First-principles data

| Compound | Symmetry | measured | Functional | Volume [Å3/atom] |
|---|---|---|---|---|
| HgTe | F-43m | volume 33.70 Å³/atom (diffraction) | r2SCAN+rVV10 | 34.7 |
| Ag5V12O32 | Cm | - | r2SCAN | 12.6 |
| Sr3CoNbO7 | Aea2 | - | r2SCAN | 13.5 |
| Tm2Ni2Cd3 | Cmmm | - | r2SCAN | 19.8 |
| CaY2Te2Se2 | P2/m | - | r2SCAN | 31.8 |
| Fe5Si2B | I4/mcm | - | r2SCAN | 10.5 |
| CdMnTe2 | R3m | - | r2SCAN+rVV10 | 32.7 |
| ReFe15 | Pm-3m | - | r2SCAN | 11.7 |
| wolframite-type ScNbO4 | P2/c | - | r2SCAN | 11.6 |
| Na3AlF6 | P2_1/c | volume 11.79 Å³/atom (295 K, diffraction) | r2SCAN+rVV10 | 11.2 |
| Sr2CeO4 | Pbam | - | r2SCAN+U | 16.3 |
| Ti8Nb2Os | C2/m | - | r2SCAN | 16.9 |